* LaGa5Al2O12 [R3]: PBEsol mean electron mass 0.29 electron masses
* Cd4Zn2S3Se3 [P3m1, no. 156]: Stillinger-Weber (force field) lowest optical phonon at the zone centre (negative if imaginary) 39.28 cm⁻¹
* wurtzite AlN [P63mc], +1.5% biaxial strain in the (0001) plane: PBE volume 11 Å³ per atom [measured: unstrained AlN (P63mc): volume 10.43 Å³/atom (diffraction)]
* AuIn3 [P6_3/mmc, no. 194]: r2SCAN energy of formation 0.0 eV per atom
* InB4N5 [R3m, no. 160], at the lattice parameters of GaB4N5: PBEsol density of states within about 0.2 eV of the Fermi level 0.115 states/eV per atom
* CuCo2BiO4 [C2/m], at 5 GPa: r2SCAN volume 11 Å³ per atom
* wurtzite GaN [P63mc]: PBE+D3 volume 12 Å³ per atom [measured: volume 11.52 Å³/atom (diffraction)]
* GeSi3O8 [P312, no. 149], P312 chemical order, 50% hetero-pairs: r2SCAN energy of formation -2.7 eV per atom
* MnCo8Ni [P3m1, no. 156]: PET-OMat-S (machine-learned potential) bulk modulus 132 GPa
* LaGe2SbTe5 [P3m1, no. 156]: rev-vdW-DF2 energy of formation -0.5 eV per atom
* MgZnSSe [R3m]: PBEsol volume 22 Å³ per atom
* Si5Ge3 [P-43m, no. 215], uniaxially strained by -2.25% along [110]: r2SCAN energy relative to the unstrained cell 5.570 meV/atom, uniaxial stress, positive in tension -3.812 GPa
* Sn4Pb9Si3 [P3m1, no. 156]: MS2 (remark: doubtful: it includes the strain energy of another functional's geometry) energy of formation 0.4 eV per atom
* InGa7P5As3 [Cm, no. 8]: vdW-DF-C09 energy of formation -0.3 eV per atom
* Ba2SnTiO6 [Amm2, no. 38], uniaxially strained by +1% along [001]: PBEsol energy relative to the unstrained cell 0.790 meV/atom, uniaxial stress, positive in tension 1.890 GPa
* Sn5S2Se3 [C2/m, no. 12]: PBE volume 27 Å³ per atom
* FeCoB2 [Pmn2_1, no. 31]: PBE volume 8 Å³ per atom
* AlInGa2O6 [R3, no. 146]: r2SCAN calculated smallest direct gap 3.178 eV
* CaSnO2 [R3m, no. 160], at the lattice parameters of BaSnO2: PBE calculated smallest direct gap 2.046 eV
* HfVN2 [P-6m2, no. 187]: PET-MAD-S 1.6 (machine-learned potential) volume 10 Å³ per atom
* Ba2FeAlO5 [Imma, no. 74]: PBE+U volume 15 Å³ per atom
* CaSc2Sn2 [P4mm, no. 99], under 2 GPa pressure: PBEsol volume 32 Å³ per atom
* Si2GeSn [P-4m2], +1% biaxial strain in the (110) plane: GFN1-xTB (tight binding) lowest optical phonon at the zone centre (negative if imaginary) 41.76 cm⁻¹
* B2 cobalt aluminide [Pm-3m, no. 221], uniaxially strained by +1.5% along [111]: EAM (force field) (remark: without LO-TO splitting) top optical phonon 376 cm⁻¹